First-principles data

InGaNSb (R3m) by PBEsol => a-axis lattice constant 3.877 Å, c-axis lattice parameter 19.77 Å
ordered Sc<sub>0.5</sub>In<sub>0.5</sub>N (C2/m, no. 12) by PBEsol => a-axis lattice constant 10.69 Å, length of lattice vector b 3.231 Å, c-axis lattice parameter 9.113 Å, mass per unit volume 6.590 g/cm3, mean nearest-neighbour distance 2.239 Å, β (conventional cell) 115.5 deg
ordered Sn<sub>0.5</sub>Ge<sub>0.25</sub>Si<sub>0.25</sub> (Pmm2, no. 25), Ge-site Sb (Sb<sub>Ge</sub>), 12.5% Sb by PBEsol => a-axis lattice constant 4.321 Å, length of lattice vector b 4.285 Å, c-axis lattice parameter 6.070 Å, mean distance between the dopant and its 4 nearest neighbours 2.760 Å, atomic volume change ΔΩ/Ω<sub>0</sub> 1.810 %
ordered ReS1.5Se0.5 (P3m1) by PBE+D3(BJ) => a-axis lattice constant 3.129 Å, c-axis lattice parameter 12.24 Å, mass per unit volume 8.764 g/cm3, mean nearest-neighbour distance 2.415 Å, mean separation ⟨d⟩ between rhenium and its 6 closest neighbors 2.435 Å
ordered Sn<sub>0.375</sub>Ge<sub>0.625</sub> (Amm2, no. 38) by PBE => a-axis lattice constant 4.323 Å, length of lattice vector b 8.613 Å, c-axis lattice parameter 12.28 Å
CoPtGeSi (P21) by PBEsol => a-axis lattice constant 4.827 Å, length of lattice vector b 4.542 Å, c-axis lattice parameter 4.923 Å, mass per unit volume 11.06 g/cm3, mean nearest-neighbour distance 2.376 Å, β (conventional cell) 99.39 deg
Al2 Ce1 Ga2 (I4/mmm, no. 139) by PBE => a-axis lattice constant 4.198 Å, c-axis lattice parameter 11.32 Å, mass per unit volume 5.551 g/cm3, mean nearest-neighbour distance 2.696 Å, closest atom–atom distance 2.504 Å
iridium, substitutional Cu atom (Cu<sub>Ir</sub>), 1 in 27 by PBEsol => a-axis lattice constant 3.827 Å, mean distance between the dopant and its 12 nearest neighbours 2.707 Å, atomic volume change ΔΩ/Ω<sub>0</sub> -0.461 %
O8 Si1 Ti1 Zr2 (I-4m2, no. 119) by PBE => a-axis lattice constant 6.769 Å, c-axis lattice parameter 6.225 Å, mass per unit volume 4.499 g/cm3, mean nearest-neighbour distance 1.797 Å, mean separation ⟨d⟩ between zirconium and its 8 closest neighbors 2.237 Å
Co2Cu (I4/mmm) by PBE => a-axis lattice constant 2.545 Å, c-axis lattice parameter 10.46 Å, mass per unit volume 8.888 g/cm3, mean nearest-neighbour distance 2.451 Å, closest atom–atom distance 2.404 Å
InGa2Al2As5 (R3m) by PBEsol => a-axis lattice constant 4.068 Å, c-axis lattice parameter 49.81 Å
Ag3 Co3 Fe2 (P4mm, no. 99), Fe-site Ni (Ni<sub>Fe</sub>) (4-fold site), 25% Ni by PBEsol => a-axis lattice constant 3.794 Å, c-axis lattice parameter 7.240 Å, mean distance between the dopant and its 4 nearest neighbours 2.399 Å, atomic volume change ΔΩ/Ω<sub>0</sub> -0.513 %
hcp cobalt (P6<sub>3</sub>/mmc, no. 194), under -3% of biaxial strain in the (0001) plane by PBE => a-axis lattice constant 2.413 Å, c-axis lattice parameter 4.106 Å [lab value: unstrained Co (hcp, P63/mmc): a = 2.51 Å (298 K)]
WMoSe2Te2 (Pmn21) by PBE+D3(BJ) => a-axis lattice constant 3.352 Å, length of lattice vector b 6.100 Å, c-axis lattice parameter 13.54 Å, mass per unit volume 8.312 g/cm3, mean nearest-neighbour distance 2.614 Å, average spacing between neighboring layers 6.771 Å
Al1 As2 Ga2 Sb1 (P3m1, no. 156), Ga-site Zn (Zn<sub>Ga</sub>) (next to 1 As and 3 Sb), 25% Zn by r²SCAN => a-axis lattice constant 4.068 Å, c-axis lattice parameter 10.28 Å, mean distance between the dopant and its 4 nearest neighbours 2.579 Å, atomic volume change ΔΩ/Ω<sub>0</sub> -1.019 %
AlSb (I-4m2) by PBEsol => a-axis lattice constant 5.426 Å, c-axis lattice parameter 3.090 Å, mass per unit volume 5.429 g/cm3, mean nearest-neighbour distance 2.821 Å, closest atom–atom distance 2.821 Å [lab value: AlSb (cubic, F-43m): density = 4.26 g/cm³ (298 K)]
Cd1 S1 Se1 Zn1 (P3m1, no. 156) by r²SCAN => a-axis lattice constant 4.041 Å, c-axis lattice parameter 6.782 Å
Al2 Ga2 Ge1 O8 (C2/m, no. 12) by PBEsol => a-axis lattice constant 11.93 Å, length of lattice vector b 2.955 Å, c-axis lattice parameter 9.296 Å, mass per unit volume 4.873 g/cm3, mean nearest-neighbour distance 1.847 Å, β (conventional cell) 124.9 deg
C2 Co1 N2 S2 (C2/m, no. 12) by r2SCAN+rVV10 => a-axis lattice constant 10.20 Å, length of lattice vector b 3.584 Å, c-axis lattice parameter 5.925 Å [lab value: a = 10.612, b = 3.709, c = 6.14 Å (1.5 K, neutron powder diffraction, on the paper's own axes)]
KAuCl4 (P21/c) by PBE => a-axis lattice constant 9.146 Å, length of lattice vector b 6.587 Å, c-axis lattice parameter 12.49 Å, β (conventional cell) 97.13 deg [lab value: a = 8.619, b = 6.35, c = 12.169 Å (178 K, X-ray diffraction, on the paper's own axes)]
In2Al2PSb3 (R3m), Si substituting for P, 1 in 4 by r²SCAN => a-axis lattice constant 4.351 Å, c-axis lattice parameter 43.66 Å, mean distance between the dopant and its 4 nearest neighbours 2.555 Å, atomic volume change ΔΩ/Ω<sub>0</sub> 0.007 %
Al1 In1 N6 Sc4 (Cm, no. 8) by PBEsol => a-axis lattice constant 16.26 Å, length of lattice vector b 3.148 Å, c-axis lattice parameter 5.419 Å, β (conventional cell) 108.9 deg
Mo1 N4 Ta1 W2 (Amm2, no. 38) by r²SCAN => a-axis lattice constant 2.879 Å, length of lattice vector b 5.764 Å, c-axis lattice parameter 9.995 Å
TaNbSi4 (P2) by r²SCAN => a-axis lattice constant 4.789 Å, length of lattice vector b 8.291 Å, c-axis lattice parameter 6.566 Å, β (conventional cell) 90.00 deg
Co3 Pd1 Si4 (R3, no. 146) by PBEsol => a-axis lattice constant 6.324 Å, c-axis lattice parameter 7.874 Å, mass per unit volume 7.224 g/cm3, mean nearest-neighbour distance 2.331 Å, mean separation ⟨d⟩ between palladium and its 13 closest neighbors 2.596 Å
Co1 Si2 V1 Zr1 (I-4m2, no. 119) by PBEsol => a-axis lattice constant 3.721 Å, c-axis lattice parameter 10.35 Å
YInN2 (I41/amd) by PBEsol => a-axis lattice constant 4.821 Å, c-axis lattice parameter 9.250 Å, mass per unit volume 7.159 g/cm3, mean nearest-neighbour distance 2.298 Å, closest atom–atom distance 2.283 Å
full-Heusler LiPd<sub>2</sub>Ge by PBEsol => a-axis lattice constant 5.999 Å, mass per unit volume 8.997 g/cm3, mean nearest-neighbour distance 2.598 Å, closest atom–atom distance 2.598 Å [lab value: a = 6.008 Å (Heusler L21, 300 K, powder XRD)]
ordered W<sub>0.5</sub>Mo<sub>0.5</sub>O<sub>3</sub> (P4mm, no. 99) by PBE => a-axis lattice constant 5.331 Å, c-axis lattice parameter 4.066 Å
β-zirconium monosilicide (Cmcm, no. 63) by PBE => a-axis lattice constant 3.777 Å, length of lattice vector b 9.962 Å, c-axis lattice parameter 3.767 Å [lab value: a = 3.752, b = 9.9, c = 3.749 Å (powder, Debye-Scherrer X-ray diffraction, on the paper's own axes)]
ordered Hf<sub>0.5</sub>Zr<sub>0.5</sub>S<sub>2</sub> (P-3m1, no. 164), Zr-site Sb (Sb<sub>Zr</sub>), 1 in 4 by PBE+D3(BJ) => a-axis lattice constant 3.643 Å, c-axis lattice parameter 11.46 Å, mean distance between the dopant and its 6 nearest neighbours 2.587 Å, atomic volume change ΔΩ/Ω<sub>0</sub> 1.213 %
Mo1 O2 V1 (P-3m1, no. 164) by PBE (remark: doubtful) => a-axis lattice constant 2.736 Å, c-axis lattice parameter 5.968 Å